According to HSE06, the (100) facet of Ag2InGaTe4 (I-42m) (6.3 Å film) has a calculated band gap of 1.58 eV. Experiment gives AgGa0.5In0.5Te2 (alloy, I-42d) a band gap of 1.14 eV (film, optical absorption).
At the HSE06 level, the (11-20) facet of Co3AgCu2 (P3m1) (6.4 Å film) shows a calculated band gap of 0.00 eV.
At the HSE12s level, a (110)-oriented slab of TiIrO4 (about 9 Å thick ({100} on the underlying tetragonal axes)) (remark: doubtful) shows a calculated band gap of 0.35 eV.
According to HSE06, Ti2Se3 (R-3c) (remark: doubtful) has a calculated band gap of 0.57 eV.